Simulation summary

| crystal | space group | theory | result | experimental value |
|---|---|---|---|---|
| Pd3Co | P63/mmc | r2SCAN-L | D(E) averaged from about 0.2 eV below to about 0.2 eV above EF 1.151 states/eV per atom; spin polarization around the Fermi energy -73.01 %; maximum local spin moment 2.164 Bohr magnetons | Pd3Co (alloy, Fm-3m): ordered moment = 2 μB (for Co, neutron diffuse scattering) |
| WP4 | C2/c | HSE12s | D(E) averaged from about 0.2 eV below to about 0.2 eV above EF 0.045 states/eV per atom | - |
| In3AlSb4 | P2/m | hybrid DFT (HSE06) | D(E) averaged from about 0.2 eV below to about 0.2 eV above EF 0.496 states/eV per atom | - |
| AuZnBi | Cmcm | OFR2 | D(E) averaged from about 0.2 eV below to about 0.2 eV above EF 0.314 states/eV per atom | - |